Computed values

Ca₅Ge₅H₂Br₁₄ (space group P3m1, trigonal) / vdW-DF-cx / atomic volume 29.5 A^3/atom
chalcopyrite copper aluminum disulfide, temperature: 300 / DFT-r2SCAN / lattice contribution to the thermal conductivity at room temperature, maximized over direction (Boltzmann equation, r2SCAN functional) 7.11 W m-1 K-1 / isotopically pure average lattice thermal conductivity at room temperature (r2SCAN, BTE) 7.06 W m-1 K-1 / four-phonon scattering rate of heat-carrying phonons normalized to their total rate at room temperature (Boltzmann equation, r2SCAN functional) 15 % / phonon mean free path at 50% cumulative lattice thermal conductivity at room temperature (BTE, r2SCAN) 316.4 nm
LaTiTaO₆ (space group P321, trigonal) / DFT-r2SCAN / ρ 6.59 g/cc / energy above the convex hull of competing phases 75 meV atom⁻¹ / cohesive energy per atom 7.14 eV per atom
PbSnOF₂ (space group C2/m, monoclinic) / r2SCAN+rVV10 / atomic volume 18.7 A^3/atom
KMgP (space group P4/nmm, tetragonal) / DD-r2SCANH / energy by which the lowest direct gap exceeds the band gap with the DD-r2SCANH functional 0.05 eV
magnesium indium sulfide (space group P-3m1, trigonal) / r2SCAN+rVV10 (remark: or more) / largest principal effective mass of holes 50 m_0
LaAcC₄ (space group C2/m, monoclinic) / PBEsol, at 300 K with vibrations / finite-temperature volume V at room temperature (DFT-PBEsol, vibrations included) 17.59 A^3/atom
Ca₃YbS₄ (space group Pm-3m, cubic) / DFT-HSE06 / calculated VBM–CBM gap 1.44 eV
tetragonal AgI (space group P4/nmm) / r2SCAN, of the electrons alone, at long wavelengths / birefringence δ 0.042 / index of refraction 2.258 [expt.: AgI (iodyrite, P63mc): size of the birefringence 0.01 (single crystal, at 589 nm); AgI (phase not stated): refractive index 2.218 (at 589 nm, 298 K)]
YSc2Te3 (space group P63/mmc) / DFT-r2SCAN / hyperbolic bandwidth 0.00 eV / C* 29 / L* 51 / a* (CIE 1976 L*a*b*) 29 / b* component in CIE L*a*b* color space 1 / lowest of the three principal plasma energies 2.83 eV
Ba3Au2O6 (space group C2/m) / DFT-r2SCAN / net magnetic moment μ 0.00 μB/atom
HgNbO₃ (space group C2/m, monoclinic) / DFT-HSE06 / calculated VBM–CBM gap 3.61 eV
lutetium fluoride (space group Pm-3m, cubic) / DFT-r2SCAN / atomic volume 19.4 A^3/atom
BaAg₂Se₂ (space group I4/mmm, tetragonal) / r2SCAN+rVV10 / average electron effective mass 0.18 m_0
TlAgSe (space group P4/nmm, tetragonal) / r2SCAN+rVV10 / net magnetic moment μ 0.00 μB/atom
BaNdBi6 (space group Fm-3m) / PBEsol, fully quasi-harmonic / fully quasi-harmonic average linear thermal expansivity at room temperature using the PBEsol functional 28.2 ppm/K
Rb2Al2As2O7 (space group P-3m1) / DFT-r2SCAN / ρ 3.61 g/cc / energy above the convex hull of competing phases -34 meV atom⁻¹ / cohesive energy per atom 4.96 eV per atom
Li₄BN₂Cl (space group P4/mmm, tetragonal) / DFT-r2SCAN / εs 6.1
RbBrClF (space group Cm, monoclinic) / r2SCAN+rVV10 / maximum Brillouin figure of merit n⁷p²/(ρv) 1293.6 10⁻⁹ m² s/kg
boron disulfide (space group Cm, monoclinic) / r2SCANh / calculated Eg (direct) 3.26 eV / ρ 1.82 g/cc [expt.: BS2 (phase not stated): density 1.96 g/cm³]
ZnIn2Te4 (space group I-4) / an independent-particle absorption spectrum (r2SCAN+rVV10, shifted to HSE06's gap) / birefringence at 589 nm 0.067 / refractive index at a wavelength of 589 nm 3.48 / calculated energy of the absorption threshold above the fundamental gap 0.06 eV
lead hafnate (space group R3m, rhombohedral) / r2SCAN, of the electrons alone, at long wavelengths / index of refraction 2.317 / birefringence δ 0.034
Na₂TiGeO₅ (space group P4/nmm, tetragonal) / r2SCAN, of the electrons alone, at long wavelengths / index of refraction 1.777 / birefringence δ 0.155
La4O4Se3 (space group Amm2) / DFT-r2SCAN / calculated VBM–CBM gap 1.82 eV [expt.: optical gap 1.9 eV (roughly, at an unstated temperature, by diffuse reflectance)]
Mg₂H₂Te (space group P-3m1, trigonal) / a calculation of effective masses (r2SCAN on HSE06's structure, without spin-orbit coupling) / average hole effective mass (r2SCAN) 0.60 m_0 / electron density-of-states effective mass 0.87 m_0 / effective electron mass mn* in the direction of lowest mass 0.28 m_0 / effective electron mass mn* in the direction of largest mass 0.40 m_0 / splitting between the lowest and next conduction bands at the conduction band minimum 1.60 eV / hole density-of-states effective mass 0.61 m_0
KBr₂Cl (space group P4/mmm, tetragonal) / r2SCAN, of the electrons alone, at long wavelengths / birefringence δ 1.086 / index of refraction 1.879
KNa₂H₃ (space group C2/m, monoclinic) / DFT-HSE06 / calculated Eg (direct) 4.47 eV
Sc₂PbH₂ (space group I4/mmm, tetragonal) / DFT-r2SCAN / formation energy from the elements -0.66 eV per atom
Nb₂TcAl (space group Fm-3m, cubic) / DFT-PBEsol / net magnetic moment μ 0.00 μB/atom
Th₂Tl (space group I4/mcm, tetragonal) / isotropic Eliashberg theory in r2SCAN / r2SCAN-based critical temperature within the isotropic Migdal–Eliashberg formalism 0.3 K
LuAgPb (space group P6₃mc, hexagonal) / isotropic Eliashberg theory in PBEsol / isotropic Migdal–Eliashberg critical temperature 0.0 K
Ba₂LaVO₆ (space group Cmc2₁, orthorhombic) / DFT-r2SCAN / atomic volume 18.4 A^3/atom